Calculated properties

DFT-LDA run on bismuth(III) telluride, nanosheet, two layers, turned 180°, Te over a deeper Te (remark: doubtful) finished: EA = 4.6 eV
MACE-MPA-0 (machine-learned potential) run on TaNbCN (space group P3m1), 4 + 4 superlattice finished: formation energy per atom = -0.6 eV/atom
Stillinger-Weber (force field) run on ordered ZnS0.5Se0.5 (space group P3m1, #156) finished: volume per atom = 21 Å^3/atom
DFT-LDA run on VPO3, nanosheet (remark: doubtful: a missing or small moment may come from starting with too little spin, or none) finished: E_vac − E_VBM = 5.5 eV
AM05 run on Ti2TaNbSi2Ge2 (space group Pmm2, #25), 2 + 2 superlattice finished: volume per atom = 16 Å^3/atom
DFT-LDA run on iridium dioxide, nanosheet, two layers, parallel, O over O finished: work function Φ = 6.6 eV
rev-vdW-DF2 run on Si3H, nanosheet, two layers, parallel, H over Si finished: interlayer binding energy of the bilayer = 0.210 J m-2
r²SCAN+D3(BJ) run on ZrCl4 (space group P2/c) finished: a-axis lattice constant = 6.311 Å, b = 7.352 Å, unit cell dimension c = 6.220 Å, density = 2.837 g/cm³, average nearest-neighbor distance = 2.393 Å, interaxial angle β in the conventional cell = 109.1 deg; vs experimental value: a = 6.361, b = 7.407, c = 6.256 Å (X-ray diffraction, on the paper's own axes), density 2.8 g/cm³ (298 K)